Computed values

crystal, space group, case, functional, remark, result, measured
BiGaTeO6, P-31c, -, r2SCAN, -, formation energy -1.49 eV per atom, -
As2KTa, "I-4m2, no. 119", spin-paired calculation, r2SCAN+rVV10, -, density 5.60 g/cm³; cohesive energy 4.16 eV/atom; states at Fermi level 0.141 per eV per atom, -
CsCuNpS3, "Cmcm, no. 63", -, r2SCAN, -, volume 26.6 Å³ per atom, "volume 25.55 Å³/atom (100 K, diffraction)"
ordered TaCo2Ga0.75Al0.25, "P4/mmm, no. 123", -, "r2SCAN, from the Fermi surface", -, mean plasma frequency 3.13 eV, -
CaY6ThC10, Pm, -, r2SCAN, -, shear modulus 52 GPa; Young's modulus 132 GPa, -
CaF6Pa, "Fm-3m, no. 225", -, r2SCAN, -, volume 22.1 Å³ per atom, -
PbBiHf4N3, P3m1, -, r2SCAN, -, formation energy -1.27 eV per atom, -
LiO3ScZn, "Pnma, no. 62", -, r2SCAN+rVV10, -, formation energy -2.70 eV per atom, -
AgAuSc2O4, P2/c, -, r2SCAN+rVV10, -, bulk modulus 146 GPa, -
GaIr3Sc2 (100) surface, "Cmmm, no. 65", -, r2SCAN, -, surface energy 2.04 J/m², -
Na3Ni2O6Ta, "C2/m, no. 12", -, "r2SCAN+U+rVV10, without spin-orbit coupling, averaged at 300 K, over all directions", -, mean hole mass 2.60 mₑ, -
O3TiV, "R3c, no. 161", -, HSE06, -, largest atomic moment 2.00 μB; magnetisation 0.00 T; lead of parallel spins over the best other order -64 meV per magnetic atom, -
Ir2Ti, "Immm, no. 71", spin-paired calculation, r2SCAN, -, formation energy -0.56 eV per atom, -
BaLiP, "P63/mmc, no. 194", -, r2SCAN+rVV10, -, bulk modulus 43 GPa, -
CaHfN2, "R-3m, no. 166", -, r2SCAN, -, density 7.88 g/cm³; energy above competing phases -183 meV/atom; cohesive energy 6.32 eV/atom, -
CdCuGeO4, "Imma, no. 74", -, HSE06, -, volume 11.4 Å³ per atom, -
NaZn3AlS5, P212121, -, r2SCAN+rVV10, -, formation energy -1.10 eV per atom, -
Te20Tm13, "P2/m, no. 10", neutral vacancy on the tellurium sublattice, r2SCAN+rVV10, 4f moments left out, change of the net moment by a vacancy 0.00 μB, -
CaN4, I41/amd, -, PBEsol, -, net magnetic moment 0.00 μB per atom, -
Ag3SbTe4 (20-1) surface, "C2/m, no. 12", -, r2SCAN+rVV10, -, work function 5.06 eV, -
Tc3C2, R-3m, -, r2SCAN, -, bulk modulus 365 GPa, -
In3Mn3O12SbTi, "P1, no. 1", -, r2SCAN+U, -, energy of the cheapest swap of two unlike atoms -0.15 eV, -
AcNO2Zr, "Pnma, no. 62", -, r2SCAN, -, static dielectric constant 112.4, -
Cu6GeMoS8, F-43m, -, r2SCAN, -, net magnetic moment 0.00 μB per atom, -
K2MgSn, "P21/m, no. 11", -, r2SCAN, -, density 2.47 g/cm³; energy above competing phases -35 meV/atom; cohesive energy 1.91 eV/atom, -
N2TeZr2, "Immm, no. 71", elements: metals, r2SCAN, -, energy of the cheapest swap of two unlike atoms 9.20 eV, -
La4Ga3, I-43d, -, r2SCAN, -, net magnetic moment 0.00 μB per atom, -
Ag2CsTe2 (001) surface, "I4/mmm, no. 139", slab: large, the study of adsorption in BEEF-vdW (on RPBE's structures), -, spread of the adsorption energy of HCOO over BEEF-vdW's ensemble 0.38 eV, -
ordered Cs0.5Rb0.5SnP, "P3m1, no. 156", -, DD-RSH-CAM with spin-orbit coupling, -, calculated band gap 1.24 eV, -
KNaLi2Ge12P12, Pm, -, r2SCAN+rVV10, -, bulk modulus 31 GPa, -
Cs2Zn3Sn2S8, C2, -, r2SCAN, -, shear modulus 24 GPa; Young's modulus 61 GPa, -
Al3VO6, R3, -, r2SCAN, -, shear modulus 120 GPa; Young's modulus 311 GPa, -